{"compound": "Zr4Nb2C3N3", "space_group": "C2/m", "method": "BEEF-vdW", "DOS within ~0.4 eV of EF [states/eV per atom]": 0.268}
{"compound": "GaAlNSb(010) slab", "space_group": "No. 9", "system": "film 7.5 angstroms in thickness", "method": "HSE06 hybrid DFT", "E_vac − E_VBM [eV]": 4.75}
{"compound": "ZrTaCoSi2 (zirconium tantalum cobalt silicide)", "space_group": "No. 119", "system": "Zn replacing Co, 1 out of 5", "method": "PBEsol+DMFT", "largest local d moment surviving at long times in the paramagnet [μB]": 0.600, "highest instantaneous on-site magnetic moment of the d electrons [μB]": 1.522}
{"compound": "CsAgCl2", "space_group": "P4/nmm", "system": "(100) surface, 7.4 Å film", "method": "HSE06 hybrid DFT", "surface energy σ [J/m²]": 0.16}
{"compound": "Pb4SnSe2Te3(010) slab", "space_group": "No. 12", "system": "film 4.4 angstroms in thickness", "method": "HISS", "E_vac − E_VBM [eV]": 5.30}
{"compound": "hexagonal YInO3", "space_group": "No. 185", "system": "P replacing O (site 3 of 4), 1 out of 18", "method": "HSEsol", "calculated widest gap in the density of states around EF [eV]": 1.149, "calculated occupied-unoccupied gap [eV]": 1.149, "total magnetic moment per cell [μB]": 1, "maximum site-projected spin moment [μB]": 0.333, "measured": "undoped YInO3 (P63cm): band gap 3.8 eV (powder, diffuse reflectance edge)"}
{"compound": "YAsS(010) slab", "space_group": "No. 62", "system": "film 7.5 angstroms in thickness", "method": "HSE06 hybrid DFT", "E_vac − E_VBM [eV]": 5.17}
{"compound": "SrAg2Zn", "space_group": "R3m", "method": "r2SCAN meta-GGA", "DOS within ~0.2 eV of EF [states/eV per atom]": 0.414, "mean magnitude of the group velocity on the Fermi surface [10⁵ m/s]": 7.907}
{"compound": "KAuSe", "space_group": "Cmcm", "system": "(010) surface, 8.1 Å film", "method": "r2SCAN meta-GGA", "E_vac − E_VBM [eV]": 4.66}
{"compound": "intermetallic Pd6CuAl2", "space_group": "No. 69", "method": "LDA (VWN)", "DOS within ~0.2 eV of EF [states/eV per atom]": 0.345}
{"compound": "Ca3PClI2", "space_group": "No. 123", "method": "r2SCAN meta-GGA", "E_f [eV atom⁻¹]": -1.89}
{"compound": "YSc4Ir5", "space_group": "P4/mmm", "method": "DFT (PBEsol)", "E_f [eV atom⁻¹]": -0.93}
{"compound": "Hf2PtS4Se2", "space_group": "No. 156", "method": "HSE06+D3(BJ)", "calculated widest gap in the density of states around EF [eV]": 0.772, "calculated occupied-unoccupied gap [eV]": 0.772}
{"compound": "In2Ga3Al2Sb7 (indium gallium aluminum antimonide)", "space_group": "No. 44", "system": "neutral antisite Al on the Sb sublattice (site 5 of 7), supercell size: 28 atoms", "method": "DFT (PBEsol)", "remark": "doubtful", "total magnetic moment per cell [μB]": 0.156, "maximum site-projected spin moment [μB]": 0.024}
{"compound": "NiCuTe (nickel copper telluride)", "space_group": "No. 216", "system": "(110) face, film 4.1 angstroms in thickness", "method": "HSE06 hybrid DFT", "DOS within ~0.2 eV of EF [states/eV per atom]": 0.744}
{"compound": "ZrV2Te6 (zirconium vanadium telluride)", "space_group": "No. 12", "system": "ultrathin sheet, 1 layer thick", "method": "optB88-vdW", "remark": "doubtful: the cells may differ in a second way, such as a distortion that only some of them made, so their differences needn't come from the stated change", "total magnetic moment per atom [μ_B/atom]": 0.30}
{"compound": "Zr4VCN4", "space_group": "P1", "system": "neutral N vacancy (site 4 of 4), 30-atom cell, from the pure elements", "method": "HSE06 hybrid DFT", "remark": "doubtful: it includes the strain energy of another functional's geometry", "formation energy [eV]": 3.25}
{"compound": "BaPt4Si4 (barium platinum silicide)", "space_group": "No. 87", "system": "(100) face, film 8.4 angstroms in thickness", "method": "r2SCAN meta-GGA", "surface energy σ [J/m²]": 1.27}
{"compound": "intermetallic YIrGa(001) slab", "space_group": "No. 62", "system": "film 15.4 angstroms in thickness", "method": "HSE03", "DOS within ~0.2 eV of EF [states/eV per atom]": 0.568}
{"compound": "Ag2HgSiS3Te", "space_group": "No. 8", "method": "HSE06 hybrid DFT", "volume per atom [A^3/atom]": 24.6}
{"compound": "TlPtAsO6(11-20) slab", "space_group": "No. 149", "system": "film 10.2 angstroms in thickness", "method": "HSE06 hybrid DFT", "surface energy σ [J/m²]": 1.42}
{"compound": "intermetallic Sc3Zn8Al", "space_group": "No. 160", "system": "Si replacing Al, 1 out of 4", "method": "DFT (PBEsol)", "DOS within ~0.4 eV of EF [states/eV per atom]": 0.618}
{"compound": "In3AlSb4", "space_group": "Pm", "system": "neutral Al vacancy, 32-atom cell, from the pure elements", "method": "r2SCAN meta-GGA", "formation energy [eV]": 2.73}
{"compound": "SrYPt2P2 (strontium yttrium platinum phosphide)", "space_group": "No. 164", "method": "PET-OMAD-S (machine-learned potential)", "bulk modulus K [GPa]": 101}